formula & space group & system & functional & remark & result & expt. \\
\hline
RbPb2Br5 & #140 & on the r2SCAN+rVV10 structure & G0W0@PBE & - & calculated least direct gap 4.66 eV & optical gap 3.47 eV (polarized optical absorption edge) \\
CsCl-type LuPd & - & - & BLYP & - & lattice constant a 3.494 Å & a = 3.422 Å (diffraction) \\
orthorhombic ZnSb & Pbca & - & OFR2 & - & longitudinal speed of sound 3.98 km/s; transverse speed of sound 2.31 km/s; Debye temperature 264 K & longitudinal speed of sound 3.91 km/s (at room temperature, from ultrasonic elastic constants), transverse speed of sound 2.206 km/s (polycrystal, 295 K, ultrasonic pulse-echo), Debye temperature 248 K (orthorhombic ZnSb, single crystal, calorimetric, heat capacity) \\
α-tungsten monoboride & #141 & - & r²SCAN0 & - & elastic constant C33 690 GPa; elastic constant C44 268 GPa; elastic constant C66 297 GPa & - \\
RbCuZrS3 & #63 & on the r2SCAN structure & PBEsol-1/2 & - & calculated least direct gap 2.10 eV & band gap 1.44 eV (diffuse reflectance) \\
Aurivillius-phase strontium bismuth niobate & #36 & - & B3LYP & without LO-TO splitting & highest zone-center phonon frequency 876 cm⁻¹ & - \\
B2 GdRh & - & - & vdW-DF3-opt2 & - & spin moment of Gd 6.95 μB; spin moment of Rh 0.07 μB & - \\
paraguanajuatite (bismuth(III) selenide) & - & - & optB86b-vdW & - & elastic constant C33 37.8 GPa; elastic constant C44 23.0 GPa; elastic constant C66 29.5 GPa & - \\
B2 TiOs & #221 & on the r2SCAN structure & RPA & from hcp Ti & formation energy -0.7 eV per atom & - \\
magnesium silicide (Mg2Si) & #225 & - & PBE+D3 & - & highest phonon at Γ with LO-TO splitting 354 cm⁻¹; LO phonon at Γ 354 cm⁻¹ & zone-centre LO phonon 350 cm⁻¹ (300 K, free-carrier Drude term subtracted, dispersive Fourier reflection spectroscopy) \\
fluorite terbium dioxide & #225 & 4f electrons in the valence & HSEsol & - & calculated band gap 2.7 eV & band gap 2.0 eV (fluorite, powder, diffuse reflectance) \\
rubidium hexaiodotellurate (Rb2TeI6) & #225 & - & optB88-vdW & - & formation energy -0.8 eV per atom & - \\